{"formula": "SnTa2", "sg": "I4/mmm", "case": "substitutional Ti impurity at the Ta site (Ti_{Ta}), substituted fraction x = 1/18", "xc": "PBEsol", "density of states within about 0.4 eV of the Fermi level [states/eV per atom]": 0.524}
{"formula": "uranium oxytelluride", "sg": "P4/nmm", "case": "substitutional N impurity at the O site (N_{O}), substituted fraction x = 1/8", "xc": "HSE03", "net spin moment of the cell [μB]": 16.05, "largest spin moment on one atom [μB]": 1.713}
{"formula": "zinc-blende cadmium selenide", "sg": "F-43m", "case": "substitutional Ru impurity at the Cd site (Ru_{Cd}), substituted fraction x = 1/16", "xc": "HSE06", "net spin moment of the cell [μB]": 2, "largest spin moment on one atom [μB]": 1.523}
{"formula": "Sc8C5", "sg": "C2/m", "case": "neutral vacancy on the C sublattice (V_{C}) (site 2 of 3), 26 atoms per supercell", "xc": "LDA", "density of states within about 0.4 eV of the Fermi level [states/eV per atom]": 0.808}
{"formula": "Ga5AlSi6P6", "sg": "Cm", "xc": "PET-OMat-S (machine-learned potential)", "bulk modulus [GPa]": 81}
{"formula": "tungsten diphosphide", "sg": "C2/m", "case": "substitutional Sn impurity at the P site (Sn_{P}) (8-fold site), substituted fraction x = 1/24", "xc": "r2SCAN", "density of states within about 0.4 eV of the Fermi level [states/eV per atom]": 0.314}
{"formula": "MoNbTa3S10", "sg": "Cm", "case": "substitutional Se impurity at the S site (Se_{S}) (site 7 of 10), substituted fraction x = 1/30", "xc": "r2SCAN+D3(BJ)", "substitution energy [eV]": 0.55}
{"formula": "BiFe2NaO6", "sg": "R3", "case": "neutral vacancy on the Fe sublattice (V_{Fe}) (site 1 of 2), 40 atoms per supercell", "xc": "r2SCAN+rVV10", "net spin moment of the cell [μB]": 24, "largest spin moment on one atom [μB]": 3.433}
{"formula": "Zn4Au3InNi8", "sg": "Immm", "xc": "PET-OMat-S (machine-learned potential)", "formation energy [eV/atom]": -0.12}
{"formula": "RuLaCa2O6", "sg": "Pc", "xc": "TM", "remark": "not the ground state", "largest spin moment on one atom [μB]": 1.985}
{"formula": "InCu6Ag", "sg": "P-6m2", "case": "substitutional Pd impurity at the Cu site (Pd_{Cu}) (site 1 of 2), substituted fraction x = 1/18", "xc": "r2SCAN+D3(BJ)", "density of states within about 0.4 eV of the Fermi level [states/eV per atom]": 0.263}
{"formula": "Ni5Mo", "sg": "F-43m", "case": "substitutional Nb impurity at the Mo site (Nb_{Mo}), substituted fraction x = 1/4", "xc": "WC", "density of states within about 0.4 eV of the Fermi level [states/eV per atom]": 0.941}
{"formula": "Pt3RhCa2Si4", "sg": "C222", "case": "substitutional Hf impurity at the Ca site (Hf_{Ca}), substituted fraction x = 1/6", "xc": "SevenNet-l3i5 (machine-learned potential)", "substitution energy [eV]": 0.52}
{"formula": "AlSc2Si2", "sg": "C2/m", "xc": "r2SCAN", "lattice constant a [Å]": 6.765, "lattice constant b [Å]": 8.076, "lattice constant c [Å]": 3.935}
{"formula": "Ga4N3P", "sg": "I-42m", "case": "neutral N vacancy (site 1 of 2), 32-atom cell, from the pure elements", "xc": "MACE-MPA-0 (machine-learned potential)", "formation energy [eV]": 2.10}
{"formula": "kotulskite (palladium monotelluride)", "sg": "P63/mmc", "xc": "optB88-vdW", "density of states within about 0.4 eV of the Fermi level [states/eV per atom]": 0.515}
{"formula": "Sn5MgTe6", "sg": "C2/m", "xc": "r2SCAN", "formation energy [eV/atom]": -0.37}
{"formula": "hexagonal InGaO3", "sg": "P63/mmc", "case": "Al substituting for In, 1 in 8", "xc": "r2SCAN", "lattice constant a [Å]": 3.293, "lattice constant c [Å]": 11.97, "mean distance from the doped site to its 6 nearest neighbours [Å]": 1.988, "change in volume per atom [%]": -2.274}
{"formula": "Ir2Nb", "sg": "I41/amd", "xc": "r2SCAN", "lattice constant a [Å]": 3.900, "lattice constant c [Å]": 24.11, "density [g/cm³]": 17.29, "mean distance to the nearest neighbour [Å]": 2.724, "shortest distance between two atoms [Å]": 2.707}
{"formula": "Mn5Ge3", "sg": "Im-3m", "xc": "LDA (VWN)", "magnetic moment [μB/atom]": 0.61, "experiment": "Mn5Ge3 (P63/mcm): net moment 1.62 μB/atom (on a bulk sample)"}
{"formula": "CuAgCo2", "sg": "R-3m", "xc": "PBEsol", "formation energy [eV/atom]": 0.35}
{"formula": "Sn3Ge9Si2", "sg": "P1", "xc": "HSEsol", "calculated widest gap near the Fermi level [eV]": 0.447, "calculated gap between filled and empty levels [eV]": 0.447}
{"formula": "Pt2IrRuLa8", "sg": "P2/m", "case": "neutral vacancy on the Pt sublattice (V_{Pt}), 24 atoms per supercell", "xc": "vdW-DF-cx", "density of states within about 0.4 eV of the Fermi level [states/eV per atom]": 1.145}
{"formula": "In7NP6", "sg": "Cm", "case": "substitutional Ge impurity at the In site (Ge_{In}) (site 3 of 7), substituted fraction x = 1/21", "xc": "SG4", "remark": "doubtful: it includes the strain energy of another functional's geometry", "substitution energy [eV]": 0.61}
{"formula": "Nb2PdS6", "sg": "C2/m", "case": "neutral Pd-on-S antisite (Pd_{S}) (site 2 of 3), 27 atoms per supercell", "xc": "HSE06", "density of states within about 0.4 eV of the Fermi level [states/eV per atom]": 0.065}
{"formula": "CrAsTe(001) surface", "sg": "P213", "case": "6.3 Å thick film", "xc": "r2SCAN", "largest spin moment on one atom [μB]": 3.267}
{"formula": "NiRuHfSi2", "sg": "I-4m2", "xc": "r2SCAN", "lattice constant a [Å]": 3.801, "lattice constant c [Å]": 9.869, "density [g/cm³]": 9.189, "mean distance to the nearest neighbour [Å]": 2.432, "shortest distance between two atoms [Å]": 2.307}
{"formula": "Sn3Nb4", "sg": "I4/mmm", "xc": "EV93", "density of states within about 0.4 eV of the Fermi level [states/eV per atom]": 0.574}
{"formula": "Hf6CN5", "sg": "P2/m", "case": "neutral C-on-N antisite (site 3 of 3), 24-atom cell, from the pure elements", "xc": "PBEsol", "formation energy [eV]": 1.47}
{"formula": "GaYb(110) surface", "sg": "Pm-3m", "case": "7.5 Å thick film", "xc": "MS-PBEl", "work function [eV]": 3.49}
{"formula": "PdK5O2Br", "sg": "P4/mmm", "case": "neutral Br-on-Pd antisite (Br_{Pd}), 36 atoms per supercell", "xc": "r2SCAN+rVV10", "net spin moment of the cell [μB]": 1, "largest spin moment on one atom [μB]": 0.008}
{"formula": "HfZrCl4Br4", "sg": "P2", "xc": "r2SCAN", "remark": "doubtful", "hole mass (harmonic mean over directions) [m_e]": 2.630}